DFT results

cubic Ge1 Si1 Zr2 in Fm-3m, at 12 GPa
functional: DFT (PBEsol)
volume per atom: 17 Å³/atom

orthorhombic Al6 Co8 In1 Zn1 in Fmmm
functional: DFT (PBEsol)
density of states within about 0.4 eV of the Fermi energy: 0.479 states/eV per atom

cubic Ga1 Ir1 Rh1 Zn1 in F-43m
functional: hybrid DFT (HSE06)
volume per atom: 14 Å³/atom

tetragonal Co4 Cu2 Ni1 Rh1 in P4/mmm
functional: rVV10
density of states within about 0.2 eV of the Fermi energy: 1.335 states/eV per atom
spin polarisation of the electronic states near the Fermi level: -71.65 %
VRH shear modulus G: 70.13 GPa
VRH-averaged elastic modulus E: 186.7 GPa
C11: 230.1 GPa
C12: 181.4 GPa

orthorhombic As7 Sb1 Sc6 Y2 in Imm2
functional: SevenNet-l3i5 (machine-learned potential)
volume per atom: 22 Å³/atom

cubic silicon diselenide (SiSe2) in Pa-3
functional: r2SCAN+D3(BJ)
heat of formation: 0.0 eV per atom
observed: SiSe2 (phase not stated): formation enthalpy -177.6 kJ/mol (single crystal, 298.15 K, fluorine combustion calorimetry)

AuIn2 in Fm-3m, -1.5% biaxial strain in the (110) plane
functional: DFT (PBEsol)
remark: doubtful
strain energy per atom: 1.984 meV/atom

tetragonal Pd2 Ti1 in I4/mmm, at 15 GPa
functional: MEAM (force field)
volume per atom: 14 Å³/atom

orthorhombic Pb3 S1 Te2 in Immm, +1.5% biaxial strain in the (010) plane
functional: hybrid DFT (HSE06)
unit-cell edge length a: 4.524 angstrom
cell parameter along the b axis: 6.360 angstrom
c: 13.65 angstrom
theoretical density: 7.686 g/cm³
⟨d_NN⟩: 3.119 angstrom
minimum distance from Pb to its nearest neighbors: 3.048 angstrom

hexagonal Ba1 Sb1 in P-62m
functional: SCAN+rVV10
volume per atom: 43 Å³/atom

orthorhombic Co1 Fe3 Ni2 Pt2 in Pmmm
functional: MACE-MPA-0 (machine-learned potential)
bulk elastic modulus: 208 GPa

monoclinic C12H6Se6 in C2/c, at 8 GPa
functional: BEEF-vdW
remark: doubtful: the cell isn't fully relaxed
volume per atom: 12 Å³/atom
observed: C12H6Se6 (C2/c) at ambient pressure: volume 16.01 Å³/atom (295 K, diffraction)

orthorhombic Ga1 Hf4 V3 in Pmmm
functional: MACE-MPA-0 (machine-learned potential)
remark: without LO-TO splitting
top zone-centre optical mode: 157 cm^-1

orthorhombic Ba1 Ga5 Ni2 in Immm
functional: optPBE-vdW
density of states within about 0.2 eV of the Fermi energy: 0.356 states/eV per atom

trigonal Al2 As3 Ga2 P1 in P3m1, -1% uniaxial strain along [0001]
functional: SCAN
electron effective mass: 0.16 m_e

rhombohedral H6 Ni1 Sr1 in R-3m
functional: DFT (r2SCAN)
hole effective mass m_h* harmonically averaged over directions: 0.521 m_e
optical transition energy (median): 5.306 eV